DFT results

At the optB88-vdW level, HfV2WN4 in Pmm2 shows a near-Fermi-level density of states (DOS, window half-width ≈ 0.2 eV) of 0.360 states/eV per atom.
According to HSE, SrCaFe4Ge4 in Cmmm has a near-Fermi-level density of states (DOS, window half-width ≈ 0.2 eV) of 0.311 states/eV per atom, a spin polarization around the Fermi energy of -1.45 % and a highest spin moment of any atom of 3.163 μ_B.
According to r2SCAN-L, MnZnGe in P4/nmm (remark: not the ground state) has a magnetization M of 0.80 μB per atom.
According to optB88-vdW, Mo2SiGe in Amm2 (remark: doubtful) has a mean magnitude of the group velocity on the Fermi surface of 3.512 10⁵ m/s.
At the GGA-PBEsol level, BaF2 in P-62m shows a lowest zone-center optical phonon frequency (negative if imaginary) of 42.68 cm⁻¹, an ε_∞ (isotropic average) of 2.648, a direction-averaged n(0) of 1.627 and a n_e − n_o of -0.015. Measurements on BaF2 (Fm-3m) find an electronic permittivity of 2.09 and a refractive index of 1.46 (infrared optical material).
According to GGA-PBEsol, Cs3Rb3H3BrCl2 in Cm, no. 8 has a total (electronic + ionic) dielectric constant of 7.3.
At the r²SCAN level, Zr4GeC2As in P-6m2 shows a computed E_g of 0.00 eV.
At the RPA@r2SCAN level, YIn2GaN4 in Pmm2, no. 25 shows an enthalpy of formation of -0.50 eV atom⁻¹.
According to PET-MAD-S 1.6 (machine-learned potential), CuAl2-type Ta2Ni in I4/mcm has a volume of 15.3 Å³ per atom. Measurements on it find a volume of 15.69 Å³/atom (diffraction).
At the mBJ level, SnHgSe2 in P63mc, no. 186 shows an effective mass of electrons of 0.27 m₀.
According to HSE, ScGa2AlN4 in Amm2, no. 38 has a computed lowest direct bandgap of 3.881 eV.
At the GGA-PBEsol level, TiRh4Zn2Mg in P4/mmm (on the lattice of TiRh4Zn2Al) shows an electron-phonon resistivity at 300 K of 9.1 micro-ohm cm.
According to r²SCAN, SrSi2-type barium disilicide (+1.2% biaxial strain in the (001) plane) has a lowest zone-center optical phonon frequency (negative if imaginary) of 56.56 cm⁻¹.
At the r2SCAN-L level, Re3Ga in Fm-3m, no. 225 (on the lattice of Mn3Ga) shows a near-Fermi-level density of states (DOS, window half-width ≈ 0.2 eV) of 0.759 states/eV per atom.
According to DFT-LDA, InHCl in I4/mmm, no. 139 (at 6 GPa) has a volume of 17.0 Å³ per atom.
At the GGA-PBEsol level, ordered Ta0.5Nb0.5Pd5 in C2/m, no. 12 (remark: without LO-TO splitting) shows a maximum zone-center phonon frequency (no LO-TO splitting) of 229 cm⁻¹.